Simulation summary

formula & symmetry & system & functional & remark & result & experiment \\
\hline
PbS2 & I4/mcm & +1.2% strain applied along the [100] axis & HSE06 & - & lattice constant c 7.559 Å; density 6.315 g/cm³; mean distance to the nearest neighbour 2.407 Å; shortest distance from S to its first shell of neighbours 2.072 Å; longest distance from S to its first shell of neighbours 2.072 Å; mean transverse strain -0.466 % & - \\
Mg2SSe & R-3m & - & r2SCAN & - & volume 19 Å³/atom & - \\
InAuHf & F-43m & - & PBEsol & doubtful & static dielectric constant 25 & - \\
AuAsTe4 & C2/m & pressure: 3 GPa & PBEsol & - & density of states within about 0.2 eV of the Fermi level 0.454 states/eV per atom & - \\
CrTiC & P4/nmm & - & SCAN+rVV10 & - & density of states within about 0.4 eV of the Fermi level 0.313 states/eV per atom & - \\
IrGe2 & Pnnm & - & vdW-DF-cx & doubtful: it includes the strain energy of another functional's geometry & formation energy -0.3 eV/atom & - \\
rhombohedral FeLaO3 & R-3c & -1% strain applied along the [0001] axis & PBEsol+SOC & - & net magnetic moment 0.7 μB/atom & unstrained FeLaO3 (orthorhombic perovskite, Pnma): saturation moment per atom 0.0088 μB (single crystal, in a saturating field, weak ferromagnetic moment of canted antiferromagnet, bulk) \\
Ba2CuO3 & Immm & +0.75% biaxial strain in the (001) plane & r2SCAN & - & volume 17 Å³/atom & - \\
Cr2AlY6N3 & C2/m & - & PBEsol & not the ground state & volume 19 Å³/atom & - \\
Ti6GaSi & P-6m2 & - & HSE06 & - & calculated band gap 0.0 eV & - \\
Zr4Ti2N3 & Cm & - & PET-OMAD-S (machine-learned potential) & - & formation energy -1.4 eV/atom & - \\
FeAlO3 & Amm2 & - & r2SCAN & not the ground state; doubtful & volume 11 Å³/atom & FeAlO3 (Pna21): volume 9.85 Å³/atom (298 K, diffraction) \\
cubic Laves phase Cr2Ta & - & -2% strain applied along the [111] axis & PET-OMAD-S (machine-learned potential) & - & volume 13 Å³/atom & unstrained Cr2Ta (P63/mmc): volume 14.11 Å³/atom (diffraction) \\
Si2C & I-4m2 & - & rSCAN & - & calculated band gap 0.0 eV & - \\
Hg4Cd2STe5 & P3m1 & - & Stillinger-Weber (force field) & - & bulk modulus 46 GPa & - \\
chalcopyrite ZnGeP2 & I-42d & - & evGW0@r²SCAN & - & calculated band gap 2.0 eV & band gap 2.0 eV (single crystal, absorption edge and electroreflectance) \\